Calculated properties

wurtzite ZnTe (#186), Zn-site Fe (Fe<sub>Zn</sub>), 5.56% Fe doping; HSE06; computed ε(lowest unoccupied) − ε(highest occupied) 2.248 eV; net spin magnetization integrated over the cell 4 μ_B; largest local magnetic moment (spin contribution) 3.491 μ_B
ilmenite TiNiO<sub>3</sub>; PBEsol+U (remark: not the ground state); largest local magnetic moment (spin contribution) 1.747 μ_B [observed: ordered moment = 2.25 μB (powder, for Ni, neutron diffraction)]
Al<sub>6</sub>N<sub>5</sub>P (#157), neutral N vacancy (V<sub>N</sub>) (site 2 of 2), supercell size: 36 atoms, reference: pure elements; r²SCAN; energy of formation 5.61 eV
BaInGaO4 (Imma); MS-B86bl (remark: doubtful: the cell and its end members may not have kept one structure); excess enthalpy over a mechanical mixture of Fd-3m BaIn<sub>2</sub>O<sub>4</sub> and Fd-3m BaGa<sub>2</sub>O<sub>4</sub> 2.775 meV/atom
Pd<sub>2</sub>Te<sub>2</sub>SeS (#156), two-dimensional structure, number of layers: 3; r²SCAN (remark: doubtful); work function 6.14 eV
SnPb2TeO4Br2 (Amm2); rVV10 (remark: doubtful: it includes the strain energy of another functional's geometry); formation energy from the elements -1.34 eV per atom
Zn<sub>2</sub>HgSSe<sub>2</sub> (#8), neutral Zn-on-Hg antisite defect (Zn<sub>Hg</sub>), supercell size: 36 atoms, reference: pure elements; vdW-DF (remark: doubtful: it includes the strain energy of another functional's geometry); energy of formation -1.43 eV
InAgNi<sub>4</sub> (#216), Ni-site Fe (Fe<sub>Ni</sub>), substituted fraction x = 1/16; r²SCAN (remark: doubtful); ΔE<sub>sub</sub> 0.03 eV
Sr2GaSiN (P21/m); r²SCAN; bulk modulus B<sub>0</sub> 55 GPa
La2AsTe (P4/mmm), (110) surface, 12.5 Å film; r²SCAN; surface energy σ 0.48 J/m^2
TaK<sub>3</sub>SeTe<sub>3</sub> (#160), neutral Ta vacancy (V<sub>Ta</sub>), supercell of 32 atoms; HSE06; computed widest gap in the density of states around E<sub>F</sub> 0.847 eV; computed ε(lowest unoccupied) − ε(highest occupied) 0.847 eV; net spin magnetization integrated over the cell 1 μ_B; largest local magnetic moment (spin contribution) 0.139 μ_B
Zr2AuAg (P4mm), neutral C interstitial, 32-atom cell, from the pure elements; r²SCAN; energy of formation 0.51 eV
Na2CdGeO4 (I-4), (100) surface, 10.3 Å film; PBEsol; electron affinity (EA) 4.34 eV
Al<sub>2</sub>Rh<sub>3</sub>Mo (110) (#123), d<sub>slab</sub> = 8.1 Å; r2SCAN-L (remark: doubtful: it includes the strain energy of another functional's geometry); surface energy σ 2.15 J/m^2
AlIn<sub>4</sub>Mg<sub>3</sub>Ba<sub>2</sub> (#21), Mg-site Zn (Zn<sub>Mg</sub>) (4-fold site), substituted fraction x = 1/9; PBEsol; ΔE<sub>sub</sub> 0.15 eV
AlBa<sub>2</sub>SiP (#11); PBEsol; average volume per atom 31.3 Å^3/atom
Zn<sub>2</sub>Rh<sub>3</sub>Mo (#123); LDA (remark: doubtful: it includes the strain energy of another functional's geometry); formation energy from the elements -0.32 eV per atom
Ga<sub>2</sub>In<sub>2</sub>Te<sub>3</sub>S<sub>3</sub> (#8); BEEF-vdW (remark: doubtful: the gap is so narrow that the bands may be inverted); directionally averaged hole effective mass (harmonic mean) 0.432 mₑ
Cd<sub>3</sub>O<sub>2</sub>Cl<sub>2</sub> (#14); rMGGAC; computed minimum vertical band gap 2.249 eV
BiSF (#62), two-dimensional structure, number of layers: 3; r2SCAN+D3(BJ); computed minimum vertical band gap 2.209 eV
V3Ni2 (I4/mmm), (110) surface, 3.5 Å film; BLYP; density of states N(E) averaged over approximately E<sub>F</sub> ± 0.2 eV 1.456 states/eV per atom
Mg2PtGaO6 (R3), neutral Ga-on-Pt antisite, 40-atom cell; BEEF-vdW (remark: doubtful: the average over energy may be far from the value at the Fermi level itself, and can even change the other way); density of states N(E) averaged over approximately E<sub>F</sub> ± 0.4 eV 0.464 states/eV per atom
In<sub>4</sub>ScY<sub>3</sub>, film with its surfaces parallel to the (110) planes, approximately 10 Å thick; LDA; work function 3.31 eV
Fe2Pd9Bi (P4/mmm); r²SCAN; density of states N(E) averaged over approximately E<sub>F</sub> ± 0.4 eV 0.675 states/eV per atom; spin polarization near the Fermi level -41.99 %; largest local magnetic moment (spin contribution) 3.552 μ_B
MgBaF<sub>4</sub> (010) (#63), d<sub>slab</sub> = 21.6 Å; PET-OMAD-S (machine-learned potential); surface energy σ 0.25 J/m^2
TiNb<sub>2</sub>Hf<sub>2</sub>C<sub>5</sub> (#160); PBEsol+DMFT; largest screened d-shell local moment in the paramagnetic phase 0.035 μ_B; largest unscreened (instantaneous) d-shell local moment 1.646 μ_B
Hg<sub>2</sub>CdSe<sub>2</sub>Te (#8), Te-site S (S<sub>Te</sub>), substituted fraction x = 1/6; PET-OMat-S (machine-learned potential); ΔE<sub>sub</sub> -0.04 eV
Zn<sub>3</sub>MgSi<sub>2</sub>O<sub>8</sub> (#5), neutral Si vacancy (V<sub>Si</sub>), supercell size: 28 atoms, reference: pure elements; LDA (remark: doubtful: it includes the strain energy of another functional's geometry); energy of formation 15.73 eV
UK<sub>2</sub>O<sub>4</sub> (001) (#139), d<sub>slab</sub> = 6.6 Å; HSE06; computed minimum vertical band gap 4.164 eV
Sn<sub>3</sub>Zr<sub>2</sub>Se<sub>10</sub> (#12); LDA; computed energy band gap 0.43 eV
WC-type ZrTe, Te-site P (P<sub>Te</sub>), substituted fraction x = 1/18; PBEsol; ΔE<sub>sub</sub> -0.45 eV
Ni<sub>10</sub>Mg<sub>2</sub>AsP<sub>3</sub> (#5); PET-OMat-S (machine-learned potential); S-wave velocity of the polycrystalline material 2.858 km/s; elastic Debye temperature θ<sub>D</sub> 409.6 K